Simulation summary

| crystal | space group | case | theory | net magnetic moment [μB/atom] | experiment |
|---|---|---|---|---|---|
| CoFeB2 | Pmc21 | - | LDA | 0.2 | - |
| NiFe | P3m1 | - | PBEsol | 1.6 | NiFe (alloy, Fm-3m): saturation moment per atom 1.64 μB (magnetic induction) |
| Al4Ni11Co4Mn | P4/mmm | - | PBE | 0.2 | - |
| WVO5 | I4mm | on the lattice of ZrWO5 | PBEsol | 0.1 | - |